Calculated properties

| Formula | Space group | System | Theory | Result | experiment |
|---|---|---|---|---|---|
| W2MnCoB2 | Pmc21, No. 26 | - | r2SCAN | formation energy -0.3 eV/atom | - |
| GeP | Fm-3m | - | r²SCAN+rVV10 | formation energy 0.1 eV/atom | GeP (C2/m): formation enthalpy = -0.109 eV/atom (298.15 K) |
| MnSbO(BO3) | Pnma, No. 62 | - | r²SCAN+U | density 4.50 g/cm³; energy above competing phases 38 meV/atom | - |
| FeScGaAlN4 | I4/mmm, No. 139 | - | r2SCAN | magnetic moment 0.0 μB/atom | - |
| In2Te3 | R3m | - | r²SCAN+rVV10 | volume 34 Å³/atom | In2Te3 (F-43m): volume = 35.18 Å³/atom (diffraction) |
| Li2Zn4Co2Mn3TiO16 | P21, No. 4 | - | r²SCAN+U | shear modulus 74 GPa; Young's modulus 193 GPa | - |
| VO(PO4) (vanadyl phosphate) | P4/n, No. 85 | - | r²SCAN+rVV10 | bulk modulus 56 GPa | - |
| TlLaCu6O8 | Fm-3m | - | r²SCAN+U | volume 13 Å³/atom | - |
| Sc2IrO6 | P42/mnm, No. 136 | - | r2SCAN | density 5.98 g/cm³; cohesive energy 6.00 eV/atom | - |
| InReS3 | I-4m2 | - | r²SCAN+rVV10 | volume 22 Å³/atom | - |
| Pd9Pb | Cmmm | compare: mixture | PBEsol against the same mixture relaxed again | energy in PBEsol above the mixture of its competing phases 16 meV per atom | - |
| ZnNiSb2O5 | P-1, No. 2 | - | r²SCAN+U+rVV10 | volume 15 Å³/atom | - |
| Ag2CdGePo4 | I-4 | - | r²SCAN+rVV10 | volume 35 Å³/atom | - |
| NbIn5Al | P4/mbm, No. 127 | - | r2SCAN | density 6.75 g/cm³; energy above competing phases 201 meV/atom; cohesive energy 3.08 eV/atom; states at Fermi level 0.47 per eV per atom | - |
| Hf2Ta4W7 | R-3m, No. 166 | pair: Ta W | a learned potential | cost of the cheapest exchange of two atoms by a learned potential, in cells that it relaxed and DFT didn't 0.39 eV; height of the lowest other order in the smallest cells, or in any if it lies clearly below the crystal, by a learned potential, in cells that it relaxed and DFT didn't 30 meV per atom | - |
| V2Mn3Al | P-3m1, No. 164 | - | r2SCAN | largest atomic moment 3.02 μB; magnetisation 0.59 T; size of the spin polarisation at Fermi level 57 % | - |
| ZrV2O4 | Fd-3m, No. 227 | - | r²SCAN+U | density 5.06 g/cm³ | - |
| K2BaBi3MnFe5O15 | P-1, No. 2 | - | r2SCAN | magnetic moment 0.0 μB/atom | - |
| Ta3MoMn4 | Im-3m | - | r2SCAN | shear modulus 125 GPa; Young's modulus 324 GPa | - |
| InSbO4 (indium antimonate) | P2/c, No. 13 | without spin polarization | r2SCAN | volume 12 Å³/atom | - |
| MgV4O5 | C2/m, No. 12 | - | r²SCAN+U | largest atomic moment 1.99 μB; magnetisation 0.00 T; lead of parallel spins over the best other order -197 meV per magnetic atom | - |
| BiAsS3 | P21, No. 4 | - | r²SCAN+rVV10 | volume 26 Å³/atom | - |
| 1T-vanadium diselenide | - | - | r²SCAN+rVV10 | volume 21 Å³/atom | - |
| HgSnAs2 | R-3m, No. 166 | - | r²SCAN+rVV10 | volume 23 Å³/atom | - |